First-principles data

| Crystal | Space group | lab value | Theory | V/N [Å³ per atom] |
|---|---|---|---|---|
| C14H16O3 | P21/m | - | r2SCAN+rVV10 | 8.6 |
| monoclinic SrAgNpTe3 | #11 | - | r2SCAN+rVV10 | 32.6 |
| triclinic Sr3Co3N5 | #2 | - | DFT (r2SCAN) | 14.3 |
| orthorhombic Rb2CoAuO4 | #38 | - | r2SCAN+U | 20.7 |
| orthorhombic MnRhPdCu | #28 | - | DFT (r2SCAN) | 13.6 |
| MgRhCuIn | Pmmm | - | DFT (r2SCAN) | 15.7 |
| orthorhombic Sc3Au4Ge2Si2 | #71 | - | DFT (r2SCAN) | 17.9 |
| monoclinic SrSe3 | #4 | - | r2SCAN+rVV10 | 28.5 |
| rhombohedral K2Ge(IO3)6 | #148 | volume 15.11 Å³/atom (diffraction) | DFT (r2SCAN) | 15.2 |
| tetragonal MgSnMoO6 | #102 | - | DFT (r2SCAN) | 11.3 |
| monoclinic PdSbTe | #14 | PdSbTe (P213): volume 23.27 Å³/atom (diffraction) | r2SCAN+rVV10 | 24.7 |
| orthorhombic LaAg3Ga2 | #65 | - | DFT (r2SCAN) | 20.1 |
| Ca4NiCo3Si8O24 | P1 | - | r2SCAN+U | 11.1 |
| tetragonal Ba4SrFe5O15 | #123 | - | r2SCAN+U | 12.2 |
| triclinic C24H20Br2N2O4 | #2 | - | r2SCAN+rVV10 | 10.0 |
| monoclinic Ir3Cu | #12 | - | DFT (r2SCAN) | 13.7 |
| monoclinic C14H10Cl4 | #4 | - | r2SCAN+rVV10 | 11.7 |
| LaScRuGe2 | I-4m2 | - | DFT (r2SCAN) | 20.3 |
| monoclinic C6H6BrFeNO3S2 | #14 | volume 14.25 Å³/atom (150 K, diffraction) | r2SCAN+rVV10 | 13.3 |
| Sc3Pd5Zn | P63/mcm | - | DFT (r2SCAN) | 16.6 |
| HfCrSb4 | Cm | - | DFT (r2SCAN) | 24.1 |
| rhombohedral Mg3Ga2 | #167 | - | DFT (r2SCAN) | 20.2 |
| monoclinic Rb3PuSb2Te6 | #12 | - | r2SCAN+rVV10 | 37.5 |
| CuAgAu | C2/m | - | DFT (r2SCAN) | 15.4 |